GeSn2C3 (P3m1), at a pressure of 6 GPa by DFT-LDA => volume 13.5 Å³ per atom
Sr2TiNbO6 (P4/mmm), (001) in-plane biaxial strain of +0.75% by MACE-MPA-0 (machine-learned potential) => volume 13.1 Å³ per atom
MnZnO2 (P3m1), (0001) in-plane biaxial strain of +3% by SevenNet-l3i5 (machine-learned potential) => volume 13.6 Å³ per atom
Si2GeO6 (C222), (001) in-plane biaxial strain of +1% by SevenNet-0+D3(BJ) (machine-learned potential) => volume 14.8 Å³ per atom
Hf2TiNb3N6 (P3m1), under uniaxial strain of -1.5% in the [11-20] direction by DFT-LDA => volume 10.4 Å³ per atom
VSnS3Se (P3m1) by PBE+D3(BJ) => volume 20.5 Å³ per atom
HfTa3Si4 (Pmma) by MACE-MPA-0 (machine-learned potential) => volume 16.0 Å³ per atom
ordered Ta0.5Nb0.5MoP2 (Amm2), (001) in-plane biaxial strain of +1.5% by MACE-MPA-0 (machine-learned potential) => volume 15.1 Å³ per atom
NaAu3Se2 (P-3m1) by MACE-MPA-0 (machine-learned potential) => volume 27.8 Å³ per atom
TaRuIrCo (Pmmm) by GGA-PBE => volume 14.0 Å³ per atom
CuSe (F-43m) by GGA-PBEsol => volume 19.8 Å³ per atom [expt.: CuSe (P63/mmc): volume = 19.31 Å³/atom (diffraction)]
olivine LiCdPO4 by PET-OMAD-S (machine-learned potential) => volume 11.6 Å³ per atom [expt.: LiCdPO4 (Pna21): volume = 11.54 Å³/atom (diffraction)]
MnFe2Pt4Ni5 (Pmm2) by SevenNet-l3i5 (machine-learned potential) => volume 12.8 Å³ per atom
NbMoS3Se (P3m1) by PBE+D3(BJ) => volume 18.5 Å³ per atom
cubic perovskite AgMgF3 by GGA-PBE => volume 12.7 Å³ per atom
ordered Mg0.25Zn0.75O (P3m1), (11-20) in-plane biaxial strain of -2.4% by rigid-ion Morse (force field) => volume 11.5 Å³ per atom
AlB3N4 (Pmm2), at a pressure of 4 GPa by PBE+D3(BJ) => volume 9.4 Å³ per atom
CsTlCl3 (Fm-3m), (001) in-plane biaxial strain of -1% by SevenNet-l3i5 (machine-learned potential) => volume 36.0 Å³ per atom
B20 RuGe by GGA-PBE => volume 14.6 Å³ per atom
InGaScN3 (I4mm) by SevenNet-0 (machine-learned potential) => volume 12.2 Å³ per atom
Co4Cu3Al7 (P3m1) by MACE-MPA-0 (machine-learned potential) => volume 13.0 Å³ per atom
NbW (Cmmm) by r²SCAN => volume 16.8 Å³ per atom
ordered Ga0.5Al0.5BN2 (P3m1), (0001) in-plane biaxial strain of -1.5% by MACE-MPA-0 (machine-learned potential) => volume 8.2 Å³ per atom
Cu4OS (P-43m), -1% uniaxial strain along [111] by GGA-PBE => volume 16.3 Å³ per atom
NbWSe3Te (P3m1), (0001) in-plane biaxial strain of -3% by PBE+D3(BJ) => volume 20.6 Å³ per atom
Ga2PAs (P-4m2) by r²SCAN => volume 21.5 Å³ per atom
AlGaNAs (Pc) by GGA-PBE => volume 17.9 Å³ per atom
Li2MgZrO4 (I-4m2) by optB86b-vdW => volume 9.9 Å³ per atom
NbPt2Al3 (Pmc21) by DFT-LDA => volume 15.0 Å³ per atom
MgCo2O3 (P3m1) by LDA+U (remark: not the ground state) => volume 11.6 Å³ per atom
SrMn2As2 (P-3m1), spin-paired calculation by DFT-LDA => volume 18.1 Å³ per atom
LaYTa2O8 (P2) by PET-OMAD-S (machine-learned potential) => volume 13.1 Å³ per atom